First-principles data

As measured, bulk Cu2GeS3 (Cc) has a band gap of 1.59 eV (exciton photoluminescence). We ran HSE on the (010) surface of Cu2GeS3 (copper germanium sulphide) [Fdd2, #43] (film thickness 16.7 Å) and found that its calculated direct gap E_g,dir is 1.452 eV. We ran r²SCAN on a neutral Pd vacancy in Sc5PtPd2 [Fmmm] (32-atom cell) and found that its average outward breathing displacement of the defect's nearest neighbours is -0.150 Å and its largest displacement of a host atom is 1.273 Å. We ran r²SCAN on the (10-11) Co2Sb3 surface [R-3c, #167] (film thickness 7.9 Å) and found that its work function Φ is 4.68 eV. When the (100) surface of PbZrO3 [P21/c] (13.9 Å film) is calculated with r2SCAN+rVV10, the surface energy is 0.62 J/m^2. When CsMgTe2Tl [C2/m, #12] is calculated with GGA-PBEsol, the minimum atomic pair distance r_min is 2.813 Å. When Br2Cl3InK4 [C2/m, #12] is calculated with HSE, the average volume per atom is 34.3 Å³/atom. When AgAsBiCuSr2 [Cm, #8] is calculated with r²SCAN, the mean separation ⟨d⟩ between arsenic and its 3 closest neighbors is 2.545 Å and the mean separation ⟨d⟩ between bismuth and its 3 closest neighbors is 2.770 Å. We ran r2SCAN+SOC on a Br dopant on a Se site (BrSe) (site 1 of 2) in C3OSc8Se4 [R-3m, #166] (substitution level 1/8) and found that its density of states within about 0.4 eV of the Fermi energy is 0.319 states/eV per atom. When AgCu2Ni [R-3m, #166] is calculated with GGA-PBEsol, the bulk modulus K is 163 GPa. When the (010) surface of In2AlSb3 [Pmmn] (11.7 Å film) is calculated with WC (remark: doubtful: it includes the strain energy of another functional's geometry), the surface energy is 0.43 J/m^2. We ran HSEsol+SOC on the (010) ordered Ga0.8Al0.2P0.6Sb0.4 surface [Cm, #8] (film thickness 8.1 Å) (remark: doubtful: it includes the strain energy of another functional's geometry) and found that its surface energy is 0.73 J/m^2. We ran r2SCAN+rVV10 on a neutral W-on-Ta antisite (WTa) in C5Ta2W3 [P-6m2, #187] (periodic cell with 40 atoms) and found that its density of states within about 0.4 eV of the Fermi energy is 0.381 states/eV per atom. When the (100) Mo4TaW4 surface [I4/mmm, #139] (film thickness 9.5 Å) is calculated with GGA-PBEsol, the work function Φ is 4.23 eV. Experimentally, GaS (3-layer polytype, R-3m) has a band gap of 2.55 eV (film, room-temperature photoluminescence). We ran mTASK on Pb substituting for S in GaS [R-3m] (1 in 14) and found that its calculated largest energy gap near the Fermi level is 0.921 eV and its calculated electronic gap between occupied and empty levels is 0.921 eV. We ran SCAN+rVV10 on a B dopant on a Si site (BSi) (next to 1 Ge and 3 Si) in ordered Ge0.4Si0.6 [I4_1, #80] (substitution level 1/24) (remark: doubtful: it includes the strain energy of another functional's geometry) and found that its substitution energy E_sub is 0.80 eV. When the (11-20) CMgTi2 surface [P6_3/mmc, #194] (film thickness 7.7 Å) is calculated with PET-OMAD-S (machine-learned potential), the surface energy is 2.17 J/m^2. When Mg2NiBr6 [C2/m] is calculated with DFT-LDA, the maximum site-projected spin moment is 1.333 μ_B. When ordered ScRu2Ga0.5Al0.5 [P4/mmm, #123] is calculated with r²SCAN, the unit-cell edge length a is 4.370 Å and the unit-cell parameter c is 6.183 Å. We ran r²SCAN on AgAuCoNiSn4 [Cm, #8] and found that its ρ is 9.542 g/cm3, its nearest-neighbor distance averaged over all atoms is 2.605 Å, its unit-cell edge length a is 12.82 Å, its length of lattice vector b is 4.110 Å, its unit-cell parameter c is 7.133 Å and its conventional unit cell angle β is 123.8 deg. When a neutral vacancy on the Cu sublattice (VCu) (next to 3 Ca and 6 In) in CaCuIn [P31m, #157] (periodic cell with 27 atoms) is calculated with r²SCAN, the density of states within about 0.4 eV of the Fermi energy is 0.526 states/eV per atom. We ran rVV10 on a neutral vacancy on the Se sublattice (VSe) (site 5 of 5) in Pt2SSe5Ta [P3m1, #156] (36-atom supercell, referenced to the pure elements) and found that its energy of formation is 1.59 eV. When a neutral vacancy on the Sr sublattice (VSr) (15-fold site) in Au2Ca3Sr4 [C2/m, #12] (periodic cell with 27 atoms) is calculated with HSE, the density of states within about 0.4 eV of the Fermi energy is 0.735 states/eV per atom. When In substituting for Sn in Fe2CoSn [F-43m] (1 in 8) is calculated with r2SCAN+rVV10, the density of states within about 0.4 eV of the Fermi energy is 0.713 states/eV per atom, the spin polarization around the Fermi energy is -52.08 %, the net spin magnetization integrated over the cell is 51.32 μ_B and the maximum site-projected spin moment is 2.949 μ_B. We ran GGA-PBEsol on the (11-20) Hf2N4NbTi surface [R3m, #160] (film thickness 6.2 Å) and found that its surface energy is 2.80 J/m^2. We ran r²SCAN on a Zn dopant on an In site (ZnIn) in Ba2InO6Re [Fm-3m, #225] (substitution level 1/4) and found that its unit-cell edge length a is 8.214 Å, its mean dopant–neighbour distance over the 6 closest atoms is 2.163 Å and its ΔV_atom/V_atom is -1.106 %. When the (10-10) AgCl3Mg surface [P-31m, #162] (film thickness 11.4 Å) is calculated with r²SCAN, the ionization potential is 7.46 eV. We ran DFT-LDA on WRu3Ge4 [R3] and found that its density of states within about 0.4 eV of the Fermi energy is 0.630 states/eV per atom. When a neutral Ni vacancy (site 2 of 3) in RuCo2Ni3Al6 [I4mm] (24-atom cell, from the pure elements) is calculated with GGA-PBEsol, the energy of formation is 1.61 eV. As measured, IrGe (Pnma) has a band gap of 0 eV (B13, MnP type, a metal, no gap). We ran HSE03 on IrGe [Pnma] and found that its calculated band gap is 0.00 eV. We ran r²SCAN on AgCo2NiF8 [Cmmm] (remark: not the ground state) and found that its ΔE_f is -2.03 eV atom⁻¹. We ran HSE on a neutral Al-on-Ru antisite (AlRu) (site 2 of 3) in Al4Ir3Ru3Ti2 [Imm2, #44] (24-atom supercell, referenced to the pure elements) (remark: doubtful: it includes the strain energy of another functional's geometry) and found that its energy of formation is 1.93 eV. We ran GGA-PBEsol on the (001) surface of EuMoO4 (europium(II) molybdate) [I4_1/a, #88] (film thickness 5.8 Å) and found that its maximum site-projected spin moment is 6.588 μ_B.